Computed values

IrRh₂Ni₂Al₅ (space group P4/mmm) was studied in r2SCAN meta-GGA, where its volume equals 12.7 Å³ per atom.
Mo₂Pt₄Ni₃ (space group C2/m) was studied in MACE-MPA-0 (machine-learned potential), where its volume equals 14.0 Å³ per atom.
Within r2SCAN meta-GGA, Hf2Ta2CN3 (space group P-3m1) is found to have a volume of 11.2 Å³ per atom.
Within r2SCAN meta-GGA, TiTaNi2Al4 (space group Pmm2) is found to have a volume of 14.3 Å³ per atom.
Within GGA-PBEsol, HfZrIr₂W₂ (space group Imm2) is found to have a volume of 17.2 Å³ per atom.
Within r2SCAN meta-GGA, GaNbO₄ (space group I4₁md) is found to have a volume of 10.9 Å³ per atom. Measurements on GaNbO4 (C2) find a volume of 12.59 Å³/atom (diffraction).
Al3GaGe2O10 (space group Cm) was studied in MACE-MPA-0+D3(BJ) (machine-learned potential), where its volume equals 10.2 Å³ per atom.
NiPtAl (space group Pnma) was studied in GGA-PBEsol, where its volume equals 12.9 Å³ per atom.
Within r2SCAN meta-GGA, NbCr₇ (space group C2/m) is found to have a volume of 12.2 Å³ per atom.
HfCo₆Si₆ (space group P6/mmm) was studied in PET-OMat-S (machine-learned potential), where its volume equals 12.0 Å³ per atom.
SnGe₂ (space group Imma) was studied in GGA-PBEsol, where its volume equals 26.6 Å³ per atom.
Within r2SCAN meta-GGA, Cu₆Hf₂ZrAs₆ (space group P3̄1m) is found to have a volume of 17.0 Å³ per atom.
Within r2SCAN meta-GGA, SnAgAuInBi (space group P3m1) is found to have a volume of 28.6 Å³ per atom.
Within MACE-MPA-0 (machine-learned potential), Cs₂SnCl₃Br (space group I4mm) is found to have a volume of 40.9 Å³ per atom.
CuSn₄ (space group Ccce) was studied in GGA-PBEsol, where its volume equals 23.3 Å³ per atom.
KPtO₆I (space group P312) was studied in r2SCAN meta-GGA, where its volume equals 15.6 Å³ per atom.
Within GGA-PBEsol, Au₂SnBi (space group Pmmn) is found to have a volume of 23.8 Å³ per atom.
Zr2GaC (space group R-3m) was studied in PET-OMAD-S (machine-learned potential), where its volume equals 16.5 Å³ per atom.
Pb₈Se₅S (space group C2/m) was studied in GGA-PBEsol, where its volume equals 28.3 Å³ per atom.
Within r2SCAN meta-GGA, Ti₃Co₂Ga₃ (space group P6̄2m) is found to have a volume of 14.2 Å³ per atom.
Y₄HfZr₂O₁₂ (space group P1̄) was studied in r2SCAN meta-GGA, where its volume equals 13.2 Å³ per atom.
CaSb₂F₁₂ (space group P1̄) was studied in HSE06+D3, where its volume equals 15.5 Å³ per atom.
CoNi₂Cu₅ (space group R3m) was studied in GGA-PBEsol, where its volume equals 10.9 Å³ per atom.
Within GGA-PBEsol, Pb₅STe₃Se (space group Imm2) is found to have a volume of 30.8 Å³ per atom.